Simulation summary

Calculations on AgCu3MnTeO6 (C2, monoclinic) with r²SCAN+U yield a net magnetic moment of 0.00 μB per atom.

Calculations on Cu2Ge2MoTe5 (P-1, triclinic) with r²SCAN+rVV10 yield a volume of 25.9 Å³ per atom.

With r2SCAN, we obtain for B2 ScCo a volume of 15.4 Å³ per atom. As measured, it has a volume of 15.55 Å³/atom (diffraction).

With r2SCAN, we obtain for Ti9Fe2Ru18B8 (P4/mbm, tetragonal) a formation energy of -0.60 eV per atom.

Calculations on Sc4CS4 (C2/m, monoclinic) with r2SCAN yield a formation energy of -1.89 eV per atom.

Calculations on the Mg3Nb15Sn2 (102) surface (P-4m2, tetragonal) with r2SCAN yield a surface energy of 1.95 J/m².

With r2SCAN, we obtain for Ta2O3 (P4/m, tetragonal) a bulk modulus of 237 GPa.

With r2SCAN, we obtain for Ti6IrCu (Pmna) (remark: the magnetic order is undecided) a largest atomic moment of 0.37 μB, a magnetisation of 0.11 T, a size of the spin polarisation at Fermi level of 1 % and a lead of parallel spins over the best other order of -1 meV per magnetic atom.